At the DFT-PBEsol level, the (010) facet of CsLiCd3O4 (space group Cm) (5.6 Å slab) shows an electron affinity of 3.60 eV. According to DFT (r2SCAN), BeZnTe2 (space group P3m1) has a conduction-band effective mass of 0.36 m₀. At the DFT-PBEsol level, the (10-10) facet of Ba2PdAu6Si (space group R-3m) (7.6 Å slab) shows a near-Fermi-level density of states (DOS, window half-width ≈ 0.2 eV) of 0.331 states/eV per atom. According to hybrid DFT (HSE06), a 2D slab of Hf3Zr2Se10 has an electron affinity of 4.89 eV. At the DFT-PBEsol level, Cr substituting for Ta in Ba2LaTaO6 (space group R-3) (1 in 4) shows a total spin moment per cell of 1 μB and a largest local magnetic moment (spin contribution) of 0.902 μB. At the DFT-PBEsol level, Mn substituting for Si in Cu2CdSiS4 (space group Pmn21) (1 in 4) shows a total spin moment per cell of 3 μB and a largest local magnetic moment (spin contribution) of 2.876 μB. At the DFT-PBEsol level, Ti5NbIr6 (space group Immm) shows a K_0 of 255 GPa. At the DFT (r2SCAN) level, an I_Te center (site 1 of 3) in WMoSTe3 (space group Cm) (site fraction 1/12) shows a total spin moment per cell of 1 μB and a largest local magnetic moment (spin contribution) of 0.629 μB. According to TM, Ti2Ir9Ni (space group P4/mmm) has a near-Fermi-level density of states (DOS, window half-width ≈ 0.4 eV) of 0.942 states/eV per atom. According to MACE-MPA-0+D3(BJ) (machine-learned potential), a neutral V_Sb center in K2NaSbO4 (space group I-4) (vs. pure elements, 32 atoms/cell) has a formation energy of 11.63 eV. According to DFT (r2SCAN), the (100) facet of CrB-type NbB (9.8 Å slab) has a mean nearest-neighbour (NN) spacing of 2.083 Å, a slab thickness between the outermost nuclei of 8.033 Å and a shortest interatomic distance d_min of 1.776 Å. According to DFT (r2SCAN), a Cd_Zn center (site 3 of 6) in Zn8SSe7 (space group P1) (site fraction 1/24) has a calculated widest gap in the density of states around E_F of 1.917 eV and a calculated energy gap between occupied and unoccupied states of 1.917 eV. At the DFT-PBEsol level, the (100) facet of In2AlNAs2 (space group I-4m2) (7.9 Å slab) shows an E_surf of 0.66 J m-2. At the DFT-PBEsol level, the (010) facet of IrSi (space group P2_1/c) (11.4 Å slab) shows a work function φ of 4.78 eV. Experimentally, IrSi (Pnma) has a work function of 5.08 eV (photoemission in UHV). At the hybrid DFT (HSE06) level, an As_Si center in K3SiTe3 (space group C2/m) (site fraction 1/4) shows a calculated widest gap in the density of states around E_F of 1.136 eV and a calculated energy gap between occupied and unoccupied states of 0.000 eV. At the DFT (r2SCAN) level, a neutral Pd vacancy (site 1 of 5) in VPd14Ga (space group P4/mmm) (32-atom cell, from the pure elements) shows a formation energy of 1.31 eV.